r²SCAN run on monoclinic BiSc6Se3 in P2_1/m, monoclinic finished: computed VBM–CBM gap = 0.00 eV
HSE run on 1T-ZrS2 in P-3m1, trigonal finished: computed VBM–CBM gap = 1.75 eV [observed: band gap = 1.68 eV (1T octahedral layered)]
HSE run on trigonal NaIrSe2 in P-3m1, trigonal finished: computed VBM–CBM gap = 1.80 eV
r²SCAN run on orthorhombic MnSeO3 in Pnma, orthorhombic finished: computed VBM–CBM gap = 2.94 eV
r²SCANh run on tetragonal PbZn7Ga16Ge8N32 in I-42m, tetragonal finished: computed VBM–CBM gap = 1.24 eV
HSE run on tetragonal TiSnO4 in I4_1md, tetragonal finished: computed VBM–CBM gap = 3.48 eV
r²SCAN run on MnFeAl in P63/mmc finished: computed VBM–CBM gap = 0.00 eV
HSE run on monoclinic ordered Mg0.5Cd0.5GeN2 in Pc, monoclinic finished: computed VBM–CBM gap = 3.00 eV
HSE run on Rb2HgGeTe4 in I-42m finished: computed VBM–CBM gap = 1.07 eV
HSE run on triclinic K4UO5 in P-1, triclinic finished: computed VBM–CBM gap = 4.05 eV
HSE run on chalcopyrite ZnSiAs2 finished: computed VBM–CBM gap = 1.74 eV [observed: band gap = 1.74 eV (experimental pseudodirect gap quoted from Landolt-Börnstein)]
HSE run on triclinic Cu8RhB8C31N32 in P1, triclinic finished: computed VBM–CBM gap = 2.28 eV
r²SCANh run on orthorhombic RbTlSe3 in Cmc2_1, orthorhombic finished: computed VBM–CBM gap = 1.36 eV
HSE run on tetragonal BaAg2GeS4 in I-42m, tetragonal finished: computed VBM–CBM gap = 1.64 eV [observed: band gap = 2.02 eV (powder, UV-Vis-NIR diffuse reflectance)]
DFT-LDA run on monoclinic HfTe3 in P2_1/m, monoclinic finished: computed VBM–CBM gap = 0.00 eV
DD-RSH-CAM with spin-orbit coupling run on monoclinic BaBi2O4 in C2/m, monoclinic finished: computed VBM–CBM gap = 4.41 eV
r²SCAN run on hexagonal Sn in P6/mmm, hexagonal finished: computed VBM–CBM gap = 0.00 eV [observed: Sn (Fd-3m): band gap = 0 eV (at an unstated temperature)]
HSEsol run on tetragonal Ag16ScGa8Al7Se32 in I-4, tetragonal finished: computed VBM–CBM gap = 1.86 eV
HSE run on cubic Ta3Zn3N in Fd-3m, cubic finished: computed VBM–CBM gap = 0.00 eV
HSE run on rhombohedral Bi2Te3 in R-3m finished: computed VBM–CBM gap = 0.91 eV [observed: band gap = 0.15 eV (rhombohedral tetradymite, spectroscopy)]
HSE run on orthorhombic Li3GaSiO5 in Pna2_1, orthorhombic finished: computed VBM–CBM gap = 5.74 eV
HSE run on trigonal Ge2Sb2S5 in P-3m1, trigonal finished: computed VBM–CBM gap = 0.29 eV
DD-r²SCANH with spin-orbit coupling run on rhombohedral CaAl2As2O7 in R32, rhombohedral finished: computed VBM–CBM gap = 7.13 eV
r²SCAN run on monoclinic CeTi2O6 in C2/c, monoclinic finished: computed VBM–CBM gap = 1.83 eV [observed: CeTi2O6 (C2/m): band gap = 2.7 eV]